First-principles data

Li₄MoO₅ (P-1) by DD-r²SCANH with spin-orbit coupling -> calculated band gap 5.42 eV
Zn₂(NO₃)Cl₃ (C2) by HSE06 -> calculated band gap 5.45 eV
ZrNiZn₂ (F-43m) by r2SCAN -> calculated band gap 0.00 eV
Lu3Nb2C5 (R-3m) by r2SCAN -> calculated band gap 0.00 eV
L-SbOF by HSE06 -> calculated band gap 4.22 eV
Pb₃V₂O₈ (C2/c) by HSE06 -> calculated band gap 4.13 eV
Sb₄O₅Br₂ (P2₁/c) by HSE06 -> calculated band gap 3.25 eV [lab value: band gap = 3.4 eV (powder, UV-vis absorption edge)]
ScSeI (Pmmn) by HSE06 -> calculated band gap 2.08 eV